Calculated properties

DFT-PBEsol gives Ti2Sn3 (space group P4/m) a volume per atom of 20.1 Å3/atom.
DFT (r2SCAN) gives AuGaSn (space group P4/nmm) a volume per atom of 22.0 Å3/atom.
r2SCAN+rVV10 gives RbMgSbO4·6H2O (space group Pmn2_1) a volume per atom of 10.1 Å3/atom.
DFT (r2SCAN) predicts that monoclinic LiYO2 has a volume per atom of 13.0 Å3/atom. When LiYO2 (P21/c) is measured, the volume is 12.87 Å³/atom (diffraction).
DFT (r2SCAN) predicts that Fe3CoAl4 (space group P4/mmm) (no spin) has a volume per atom of 11.4 Å3/atom.
r2SCAN+rVV10 gives B1 sodium bromide a volume per atom of 25.6 Å3/atom. In the lab, NaBr (Fm-3m) shows a volume of 26.64 Å³/atom (diffraction).
DFT (r2SCAN) predicts that WPt12 (space group Im-3) has a volume per atom of 15.8 Å3/atom.
r2SCAN+rVV10 predicts that Heusler ScCu2In has a volume per atom of 15.9 Å3/atom. Experimentally, ScCu2In (Fm-3m) has a volume of 16.09 Å³/atom (diffraction).
r2SCAN+rVV10 gives K2CuNbS4 (space group Fddd) a volume per atom of 25.6 Å3/atom. In the lab, it shows a volume of 26.50 Å³/atom (diffraction).
DFT (r2SCAN) gives Ba2VCl6 (space group P2_1/c) a volume per atom of 27.9 Å3/atom.
DFT (r2SCAN) predicts that Sm2Fe15Al2N3 (space group R-3m) has a volume per atom of 12.7 Å3/atom.
r2SCAN+U predicts that NaV3O7 (space group C2) has a volume per atom of 12.6 Å3/atom.